{"formula": "beryllium zinc telluride BeZnTe2", "sg": "P-4m2", "xc": "MS0", "volume [Å³ per atom]": 25.2}
{"formula": "rubidium bismuth indium chloride RbBiIn2Cl6", "sg": "R3", "xc": "SevenNet-l3i5 (machine-learned potential)", "volume [Å³ per atom]": 37.5}
{"formula": "Co-V compound CoV", "sg": "Pm-3m", "xc": "r2SCAN meta-GGA", "volume [Å³ per atom]": 12.1}
{"formula": "HgZn3STe3", "sg": "R3m", "xc": "optB88-vdW", "volume [Å³ per atom]": 28.6}
{"formula": "V-Mo compound V4Mo", "sg": "R-3m", "case": "at p = 12 GPa", "xc": "BEEF-vdW", "volume [Å³ per atom]": 13.2}
{"formula": "ordered Mg0.75Cd0.25O", "sg": "P4/mmm", "xc": "rMS-RPBEl", "volume [Å³ per atom]": 10.9}
{"formula": "kesterite-type CZGeS", "xc": "HSE06 hybrid DFT", "volume [Å³ per atom]": 18.9}
{"formula": "Ti3Cu2NiGaAl2", "sg": "Amm2", "xc": "HSE06 hybrid DFT", "volume [Å³ per atom]": 14.2}
{"formula": "Pt2Ir2Sr4CN3", "sg": "Fmmm", "xc": "MACE-MPA-0 (machine-learned potential)", "volume [Å³ per atom]": 19.5}
{"formula": "K3BiTe4", "sg": "I-43m", "xc": "GGA-PBEsol", "volume [Å³ per atom]": 36.7}
{"formula": "In3AlN4", "sg": "Pm", "xc": "r2SCAN meta-GGA", "volume [Å³ per atom]": 14.2}
{"formula": "Hf-Pd-Ag-Ga compound HfPdAgGa", "sg": "F-43m", "xc": "DFT-LDA", "volume [Å³ per atom]": 16.0}
{"formula": "Zr-Cu-Sn compound Zr6CuSn", "sg": "Pm-3", "xc": "r2SCAN meta-GGA", "volume [Å³ per atom]": 21.2}
{"formula": "In-Bi compound In2Bi", "sg": "P6_3/mmc", "xc": "HSE06 hybrid DFT", "volume [Å³ per atom]": 28.9}
{"formula": "ZnSnSeTe", "sg": "Pmn2_1", "xc": "rVV10", "volume [Å³ per atom]": 30.7}
{"formula": "GaAl2As3", "sg": "I-4m2", "xc": "GGA-PBEsol", "volume [Å³ per atom]": 22.8}
{"formula": "CaPtGeSi2", "sg": "I4mm", "xc": "r2SCAN meta-GGA", "volume [Å³ per atom]": 18.4}
{"formula": "ε1-Cu3Ge", "sg": "Pmmn", "xc": "r2SCAN meta-GGA", "volume [Å³ per atom]": 12.4}
{"formula": "Ca-La-Co-Ni compound CaLaCoNi", "sg": "Amm2", "xc": "DFT-LDA", "volume [Å³ per atom]": 20.0}
{"formula": "L12 AgPt3", "sg": "Pm-3m", "case": "-1.6% [001] uniaxial strain", "xc": "rVV10", "volume [Å³ per atom]": 16.4, "lab value": "unstrained AgPt3 (Pm-3m): volume 14.83 Å³/atom (diffraction)"}
{"formula": "Heusler SnPd2Mn", "xc": "GGA-PBEsol", "volume [Å³ per atom]": 15.8, "lab value": "volume 16.25 Å³/atom (diffraction)"}
{"formula": "Au-Pt-Zn compound AuPt2Zn", "sg": "I-4m2", "case": "biaxially strained by -2% in the (001) plane", "xc": "GGA-PBEsol", "volume [Å³ per atom]": 15.0}
{"formula": "GaAl3P3As", "sg": "Pm", "xc": "r²SCAN+D3(BJ)", "volume [Å³ per atom]": 20.8}
{"formula": "silver cadmium gallium oxide AgCd2GaO4", "sg": "I-42m", "xc": "r²SCAN+rVV10", "volume [Å³ per atom]": 14.6}